compound & space group & system & method & result & experiment \\
\hline
MnIrSn & F-43m & - & BLYP & Mn spin moment 3.56 Bohr magnetons & - \\
MnGeP$_2$ & I$\bar{4}$2d & geometry optimized with r2SCAN & r2SCAN with its own U and V & Mn spin moment 4.31 Bohr magnetons & - \\
spinel MnV$_2$O$_4$ & - & - & AM05 & Mn spin moment 3.57 Bohr magnetons; V spin moment 1.26 Bohr magnetons & ordered moment = 4.2 μB (for Mn, roughly, at 5 K, by neutron diffraction, on a powder), ordered moment = 1.3 μB (for V, roughly, at 5 K, by neutron diffraction, on a powder) \\
pyrite-type MnTe$_2$ & - & - & HSEsol & Mn spin moment 4.49 Bohr magnetons & ordered moment = 5 μB (pyrite, for Mn) \\